Computed values

compound  space group  system  method  remark  result  expt.
Sc₆In₂O  No. 225  (1 1 1) surface  r²SCAN  -  surface energy σ 1.10 J/m²  -
LiSb₂S₄  No. 227  -  r2SCAN+rVV10  -  B_0 44 GPa  -
InAlMoO₆  No. 60  -  r2SCANh  -  calculated E_g 2.97 eV  -
RbBa2GaTe4  Pnma  -  r2SCAN+rVV10  -  ρ 5.16 g/cm3; E_compound − E_competing phases 58 meV atom⁻¹; cohesive energy 3.71 eV per atom  -
In₂Te₄S  No. 2  temperature: 300, bands: hse06, carriers: electrons, doping: 19  strained cells' levels (r2SCAN, without spin-orbit coupling)  -  electron DP constant 1.8 eV  -
half-Heusler ScNiSb  No. 216  carriers: holes  PBEsol, with the gap widened to HSE06's  -  electronic part of the relative permittivity after widening the bandgap to that of HSE06 17.5; static permittivity ε_s (HSE06-corrected band gap) 21.5  -
ZrAu₃  No. 59  -  r2SCAN+rVV10  -  modulus of rigidity 52 GPa; E 142 GPa  -
Na₃SnBi₂  No. 42  -  r2SCAN+rVV10  -  energy width ΔE of the transparent range above the lowest plasmon resonance 0.00 eV; hyperbolic bandwidth 1.55 eV; chroma C* 1; CIE 1976 lightness (L*) 84; CIE a* -1; yellowness (b*) 0.0  -
Sc₃ON  No. 148  (21̄1̄3) surface  r²SCAN  -  work function 3.34 eV  -
OsMo₂Te₄  No. 2  -  r2SCAN+rVV10  -  magnetic moment per atom 0.00 μ_B/atom  -
Zn4BiSb7  P21  temperature: 300  Boltzmann equation in PET-MAD, on a structure that the potential relaxed and DFT didn't  -  average lattice thermal conductivity at 300 K from the Boltzmann transport equation with a machine-learned potential 4.35 W m-1 K-1; κ_L along the highest-κ_L direction (BTE, MLIP, 300 K) 4.81 W m-1 K-1; lowest directional lattice thermal conductivity at 300 K from the Boltzmann transport equation with a machine-learning interatomic potential 3.51 W m-1 K-1; lattice thermal conductivity anisotropy ratio κ_max/κ_min at 300 K (BTE, machine-learned potential) 1.37; average isotopically pure lattice thermal conductivity at 300 K (BTE, machine-learning potential) 4.38 W m-1 K-1; mean frequency-normalised phonon linewidth at 300 K from MLIP-based Boltzmann transport 0.92 %  -
MgNi₃B₂  No. 191  -  r²SCAN  -  ρ 6.08 g/cm3; E_compound − E_competing phases 87 meV atom⁻¹; cohesive energy 4.98 eV per atom; total DOS at the Fermi energy 0.41 per eV per atom  -
AlTi4N5  R-3m  -  DFT-LDA  -  modulus of rigidity 209 GPa; E 512 GPa  -
Zr₈Re  No. 12  (3 1 0) surface  r²SCAN  -  surface energy σ 1.75 J/m²  -
VO₂F  No. 9  -  r²SCAN  -  volume 12.1 Å³/atom  -
Tl₃InSb₂Te₂Se₄  No. 10  (1 0 1) surface  r²SCAN  -  surface energy σ 0.21 J/m²  -
AlB2-type BaGa₂  -  (112̄2) surface  r2SCAN+rVV10  -  work function 3.03 eV  -
Te₈S  No. 5  -  HSE  -  volume 36.1 Å³/atom  -
gamma-In₂Se₃  No. 169  -  HSE06 with spin-orbit coupling where it matters, over all directions  -  CBM effective mass 0.16 m_e  In2Se3 (phase not stated): electron mass = 0.24 m_e
K2AsP  P212121  -  r2SCAN+rVV10  -  magnetic moment per atom 0.00 μ_B/atom  -
alphaII-VO(PO₄)  -  carriers: holes  PBEsol, with HSE06's band energies  -  hole mobility μ_h along the most favorable axis, calculated with full matrix elements 1 cm²/Vs; basal-plane hole mobility (tetragonal, trigonal or hexagonal crystal) 0.0 cm²/Vs; c-axis hole mobility (tetragonal, trigonal or hexagonal crystal) 1 cm²/Vs; hole mobility weighted by the density-of-states effective mass to the power 3/2 52 cm²/Vs; hole momentum relaxation time 3 fs; magnitude of the Seebeck coefficient at a hole concentration of 10¹⁸ cm⁻³ in that model 790 uV/K  -
TaON  C2/m  -  HSE  -  calculated E_g 3.40 eV  band gap = 2.03 eV (powder, optical)
InGa₁₂AlN₁₄  No. 25  -  r²SCAN  -  B_0 192 GPa  -
PtHfO₄  No. 62  -  r²SCAN  -  enthalpy of formation -2.07 eV per atom  -
Ba₂Pd  No. 141  -  r²SCAN  -  ρ 4.58 g/cm3; E_compound − E_competing phases 20 meV atom⁻¹; cohesive energy 3.16 eV per atom; total DOS at the Fermi energy 0.60 per eV per atom  -
CuAlAs4  Pc  -  HSE06, of the electrons alone, at long wavelengths  -  optical anisotropy Δn 0.126; refraction index 3.280  -
Mg4W2O9  C2/c  -  r2SCAN+U  -  volume 10.7 Å³/atom  -
Fe₇Ga₄Al₂₀  No. 200  -  r²SCAN  -  enthalpy of formation -0.18 eV per atom  -
CaCu2Au3  P6/mmm  -  r²SCAN  -  ρ 11.39 g/cm3; cohesive energy 3.69 eV per atom; total DOS at the Fermi energy 0.382 per eV per atom  -
Gd3ScO6  Cmc21  -  r²SCAN  the magnetic order is undecided  magnetic moment per atom 0.00 μ_B/atom  -
Na₂W₂O₇  No. 36  -  r²SCAN  -  B_0 88 GPa  -
Ba₇Hg₂Zn₄Hf₄O₂₁  No. 119  -  r²SCAN  -  modulus of rigidity 33 GPa; E 87 GPa  -